Simulation summary

Formula	Space group	System	experiment	Functional	Result
(103)-oriented orthorhombic ordered LiMg₀.₂₅Hg₀.₇₅ surface	Immm	-	-	r²SCAN	surface energy 0.7 J/m²
Nb₂CP MAX phase	-	-	-	r²SCAN	shear modulus 148 GPa; modulus of elasticity in tension 366 GPa
tetragonal DyIr₂Si₂	P4/nmm	wavelength: 633, thickness: 10	-	r²SCAN	lowest of the three principal plasma energies 2.36 eV; ratio of the two largest principal plasma energies (smaller/larger) 1; R(633 nm) 53 %; Q_LSP (−ε′/ε″) at 633 nm 0.06; CIE L* 76; color coordinate a* 1
(101̄2)-oriented hexagonal Sc₃Al surface	P6₃/mmc	-	-	r²SCAN	electron work function 3.4 eV
hexagonal HgO	P6₃mc	-	HgO (Pnma): cohesive energy 401.32 kJ/mol, or 2.0797 eV per atom (298 K); HgO (montroydite, Pnma): density 11.1 g/cm³	r²SCAN	density 10.32 g/cm3; decomposition energy (negative if stable) 177 meV/atom; atomization energy per atom 1.88 eV atom⁻¹; Fermi-level density of states 0.05 per eV per atom
orthorhombic BaIn	Cmcm	-	-	isotropic Eliashberg theory in r2SCAN	Tc (isotropic Migdal–Eliashberg) 0.0 K
Sc2GeSe	I41/amd	-	-	r²SCAN	total magnetic moment per atom 0.0 μB per atom
monoclinic Ca₂Mn₃O₈	C2/m	-	bulk modulus 136.8 GPa (monoclinic layered, 290 K, high-pressure neutron powder diffraction)	r2SCAN+U	B0 144 GPa
CsTe2O6	R-3m	-	-	r²SCAN	total magnetic moment per atom 0.0 μB per atom
orthorhombic Ag₂ZnIn₂S₅	C222₁	-	-	r2SCAN+rVV10	density 4.81 g/cm3; decomposition energy (negative if stable) 13 meV/atom; atomization energy per atom 3.49 eV atom⁻¹
AuTa3O8	Ibam	-	-	r²SCAN	total magnetic moment per atom 0.0 μB per atom
tetragonal ordered LiIn₀.₅Al₀.₅Te₂	I4̄	-	-	strained cells' stresses (r2SCAN+rVV10)	longitudinal elastic modulus (AMSET input) 47 GPa
Heusler Pd₂MnSb	-	-	ordered moment 4.4 μB (for Mn, magnetic and neutron diffraction study), saturation moment per atom 1.1 μB (L2_1 Heusler)	r²SCAN	maximum local magnetic moment 4.26 Bohr magnetons; magnetization 0.78 T; Fermi-level spin polarization magnitude 8 %; E(lowest non-FM order) − E(FM) 24 meV per magnetic atom
BaTe2O6	Cmcm	-	-	r2SCAN+rVV10	shear modulus 41 GPa; modulus of elasticity in tension 107 GPa
rhombohedral ZnGaPS	R3m	-	-	an optimally tuned hybrid with spin-orbit coupling	computed band-gap energy 3.0 eV
monoclinic NaScSi₂O₆	C2/c	-	-	r²SCAN	formation enthalpy -3.2 eV atom⁻¹